[r2SCAN, of the electrons alone] elpasolite cesium sodium lanthanum bromide (Fm3̄m, no. 225): n_max − n_min = 0.000, optical index n = 1.707
[r²SCAN] Na5Li2Hg (Pmma): cell volume per atom = 29.6 Å³/atom
[r2SCAN, from the Fermi surface] Sc5Si3 (P63/mcm): average unscreened plasma frequency = 1.79 eV
[r²SCAN] Sc16O21 (P-1), no spin: E_form = -3.61 eV atom⁻¹
[r²SCAN] ReO3 (P6322): resistivity ρ at 300 K = 17.6 μΩ cm; vs measured: ReO3 (Pm-3m): resistivity = 6.95 μΩ cm (300 K)
[r2SCAN+rVV10] chromium(II) bromide (C2/m, no. 12) (remark: or more): largest principal value of the conduction-band effective mass tensor = 50 m_0
[r²SCAN] Ir6GeP2 (P-3m1): width of the spectral range with hyperbolic behavior = 0.00 eV, C* = 11, lightness in CIE L*a*b* colour space = 69, CIELAB a* = 10, CIE b* = -5, lowest plasma energy ħω_p over all polarisations = 6.59 eV
[optB86b-vdW] In₂Te₂BrCl (Pm, no. 6): calculated band gap = 1.07 eV
[r²SCAN] SiSeS (I2₁2₁2₁, no. 24): calculated band gap = 2.94 eV
[r²SCAN] potassium scandium oxide (KScO₂) (R3̄m, no. 166): ion-clamped dielectric constant = 3.60, lowest zone-center optical phonon frequency = 128 cm-1, highest zone-centre vibrational frequency including the LO shift = 615 cm-1, ω_min of the polar optical modes = 237 cm-1, static birefringence = 1.47
[r²SCAN] potassium copper iodide (K₃CuI₄) (I4̄3m, no. 217): ion-clamped dielectric constant = 3.52
[r²SCAN] La2YbSi2Te2 (P-3m1): cell volume per atom = 27.9 Å³/atom